Calculated properties

At the PBEsol level, α-Si3N4 (space group P31c) (-1% uniaxial strain along [1-100]) shows a cell length a of 7.719 Å, a lattice constant c of 5.645 Å, a density of 3.178 g/cm^3, a mean nearest-neighbor separation of 1.729 Å, a shortest Si–neighbor distance in the first coordination shell of 1.722 Å and a largest Si–ligand distance in the first coordination shell of 1.752 Å. As measured, unstrained Si3N4 (α, P31c) has a = 7.748, c = 5.617 Å (polycrystal, X-ray diffraction) and a density of 3.2 g/cm³ (ceramic, hot pressed).
At the r2SCAN level, VWCN (space group R3m) (uniaxially strained by -1% along [0001]) shows a cell length a of 3.036 Å, a lattice constant c of 14.67 Å, a density of 11.10 g/cm^3, a mean nearest-neighbor separation of 2.066 Å, a shortest W–neighbor distance in the first coordination shell of 2.135 Å and a largest W–ligand distance in the first coordination shell of 2.171 Å.
According to rev-vdW-DF2, ScGe<sub>2</sub>SbTe<sub>5</sub> (space group P3m1) has a cell length a of 4.215 Å, a lattice constant c of 17.05 Å, a density of 6.013 g/cm^3, a mean nearest-neighbor separation of 2.932 Å, a shortest Sb–neighbor distance in the first coordination shell of 2.976 Å and a largest Sb–ligand distance in the first coordination shell of 3.260 Å.
At the PBEsol level, Mn2ZrTiO6 (space group R3) shows a cell length a of 5.237 Å, a lattice constant c of 14.14 Å, a density of 5.115 g/cm^3, a mean nearest-neighbor separation of 1.984 Å, a shortest Mn–neighbor distance in the first coordination shell of 2.048 Å and a largest Mn–ligand distance in the first coordination shell of 2.277 Å.
At the PBEsol level, ordered NbAs<sub>0.5</sub>P<sub>0.5</sub> (space group Imm2) shows a cell length a of 3.355 Å, a unit-cell edge length b of 3.403 Å, a lattice constant c of 11.45 Å, a density of 7.415 g/cm^3, a mean nearest-neighbor separation of 2.541 Å and a shortest As–neighbor distance in the first coordination shell of 2.587 Å.
At the PBE level, MoSi<sub>2</sub>C<sub>3</sub> (space group Imm2) shows a cell length a of 3.053 Å, a unit-cell edge length b of 9.653 Å, a lattice constant c of 4.632 Å, a density of 4.577 g/cm^3 and a mean nearest-neighbor separation of 1.916 Å.
At the PBEsol level, ordered Ge<sub>0.25</sub>Si<sub>0.75</sub>O<sub>2</sub> (space group Immm) (+1.5% (010) biaxial strain) shows a cell length a of 5.545 Å, a unit-cell edge length b of 5.962 Å, a lattice constant c of 6.130 Å, a density of 4.669 g/cm^3, a mean nearest-neighbor separation of 1.794 Å and a shortest Si–neighbor distance in the first coordination shell of 1.770 Å.
At the PBE level, Ta<sub>3</sub>W<sub>2</sub>C<sub>5</sub> (space group Immm) (-0.5% (001) biaxial strain) shows a cell length a of 3.111 Å, a unit-cell edge length b of 4.411 Å, a lattice constant c of 15.79 Å, a density of 14.87 g/cm^3, a mean nearest-neighbor separation of 2.203 Å and a shortest W–neighbor distance in the first coordination shell of 2.198 Å.
According to PBE, CsFe<sub>2</sub>Pb<sub>9</sub> (space group P6/mmm) has a cell length a of 9.570 Å and a lattice constant c of 4.747 Å.
According to LDA, Ba<sub>3</sub>Sn<sub>2</sub>As<sub>4</sub> (space group P2<sub>1</sub>/c) (uniaxially strained by +3.6% along [001]) has a cell length a of 7.867 Å, a unit-cell edge length b of 19.40 Å, a lattice constant c of 8.148 Å, a density of 5.475 g/cm^3, a mean nearest-neighbor separation of 2.832 Å and a shortest Sn–neighbor distance in the first coordination shell of 2.588 Å. In the lab, Ba3Sn2As4 (P21/c) shows a = 8.066, b = 19.861, c = 7.931 Å (X-ray diffraction, on the paper's own axes).
At the PBE level, MgRuSn<sub>4</sub> (space group I4/mcm) (-1.2% (001) biaxial strain) shows a cell length a of 6.769 Å, a lattice constant c of 11.47 Å, a density of 7.588 g/cm^3, a mean nearest-neighbor separation of 2.856 Å, a shortest Ru–neighbor distance in the first coordination shell of 2.854 Å and a largest Ru–ligand distance in the first coordination shell of 2.867 Å. Measurements on unstrained MgRuSn4 (I4/mcm) find a = 6.747, c = 11.181 Å (diffraction).
According to PBE, TaMoN<sub>2</sub> (space group P-6m2) (external pressure of 6 GPa) has a cell length a of 2.896 Å, a lattice constant c of 11.33 Å, a density of 12.30 g/cm^3, a mean nearest-neighbor separation of 2.185 Å, a shortest Ta–neighbor distance in the first coordination shell of 2.198 Å and a largest Ta–ligand distance in the first coordination shell of 2.221 Å.
According to PBE, Ca<sub>2</sub>LaFeO<sub>6</sub> (space group R-3) (-2.4% (0001) biaxial strain) has a cell length a of 5.729 Å, a lattice constant c of 13.84 Å, a density of 4.699 g/cm^3, a mean nearest-neighbor separation of 2.007 Å, a shortest Fe–neighbor distance in the first coordination shell of 1.872 Å and a largest Fe–ligand distance in the first coordination shell of 1.872 Å.
At the PBE level, RbBiO<sub>2</sub> (space group R-3m) shows a cell length a of 3.664 Å, a lattice constant c of 19.79 Å, a density of 7.069 g/cm^3 and a mean nearest-neighbor separation of 2.583 Å.
According to r2SCAN, Hf<sub>3</sub>Ti<sub>3</sub>N<sub>4</sub>O<sub>6</sub> (space group Cm) has a cell length a of 10.09 Å, a unit-cell edge length b of 3.917 Å, a lattice constant c of 10.24 Å, a density of 6.820 g/cm^3, a mean nearest-neighbor separation of 1.977 Å and a lattice parameter β (conventional cell) of 90.39 degrees.
According to PBE, RuNi3Si4 (space group Pm) has a cell length a of 5.448 Å, a unit-cell edge length b of 3.068 Å, a lattice constant c of 6.033 Å, a density of 6.413 g/cm^3, a mean nearest-neighbor separation of 2.324 Å and a lattice parameter β (conventional cell) of 90.14 degrees.